Calculated properties

Calculations on Zr3Ti2Co3 (space group Cmcm, No. 63) with DFT (r2SCAN) yield a mean atomic volume of 16.6 Å³ per atom.

With DFT (r2SCAN), we obtain for Bi25O38 (space group P1, No. 1) a mean atomic volume of 17.4 Å³ per atom.

Calculations on BaZr3O4F6 (space group Fm-3m, No. 225) with DFT (r2SCAN) yield a mean atomic volume of 12.0 Å³ per atom.

Calculations on PbInPuBr6 (space group P-31c, No. 163) with r2SCAN+U yield a mean atomic volume of 39.2 Å³ per atom.

With DFT (r2SCAN), we obtain for Ti6PdBi (space group Pm-3) a mean atomic volume of 17.3 Å³ per atom.

With r2SCAN+rVV10, we obtain for C8H10N4NiO6 (space group P2_1/c, No. 14) a mean atomic volume of 8.7 Å³ per atom.

With DFT (r2SCAN), we obtain for Na2U2S5 (space group Cmce, No. 64) a mean atomic volume of 22.5 Å³ per atom.

Calculations on Sr2AcPaSb4 (space group P2/m) with r2SCAN+rVV10 yield a mean atomic volume of 35.6 Å³ per atom.

With DFT (r2SCAN), we obtain for Sc3Ru2In3 (space group P-62m, No. 189) a mean atomic volume of 19.7 Å³ per atom.

With r2SCAN+U, we obtain for ZnCrTi(PO4)3 (space group R3c, No. 161) a mean atomic volume of 11.9 Å³ per atom.

Calculations on Au8In3Ge2 (space group C2/m) with DFT (r2SCAN) yield a mean atomic volume of 20.6 Å³ per atom.

With DFT (r2SCAN), we obtain for TiNbAu (space group P2_1/m, No. 11) a mean atomic volume of 17.3 Å³ per atom.

In experiments on Dy(OH)2Cl (P21/m), the volume is 11.88 Å³/atom (140 K, diffraction). With r2SCAN+rVV10, we obtain for Dy(OH)2Cl (space group P2_1/m, No. 11) a mean atomic volume of 11.5 Å³ per atom.

With r2SCAN+U, we obtain for MnIn2SbO8 (space group Cmmm, No. 65) a mean atomic volume of 11.8 Å³ per atom.

Calculations on Ba2IrAgC (space group P4/mmm) with DFT (r2SCAN) yield a mean atomic volume of 26.7 Å³ per atom.

With DFT (r2SCAN), we obtain for Zr2GeSiSe2 (space group P-4m2) a mean atomic volume of 18.9 Å³ per atom.

With DFT (r2SCAN), we obtain for AcCoC2 (space group Amm2, No. 38) a mean atomic volume of 14.7 Å³ per atom.

With DFT (r2SCAN), we obtain for Ag4Zn4In (space group I4/mmm, No. 139) a mean atomic volume of 16.5 Å³ per atom.

Calculations on Mg2Zn3Ga (space group Cm, No. 8) with DFT (r2SCAN) yield a mean atomic volume of 17.1 Å³ per atom.

Calculations on K2SrHfH8 (space group I-4, No. 82) with DFT (r2SCAN) yield a mean atomic volume of 14.3 Å³ per atom.

Calculations on CsRb2K3Cl6 (space group C2/m) with r2SCAN+rVV10 yield a mean atomic volume of 33.6 Å³ per atom.

With DFT (r2SCAN), we obtain for Y5RuAg4 (space group P4/mmm, No. 123) a mean atomic volume of 22.9 Å³ per atom.

Calculations on Ta2V3Mo3 (space group Immm, No. 71) with DFT (r2SCAN) yield a mean atomic volume of 15.3 Å³ per atom.

Calculations on Au5Sb4 (space group I4/m, No. 87) with r2SCAN+rVV10 yield a mean atomic volume of 24.2 Å³ per atom.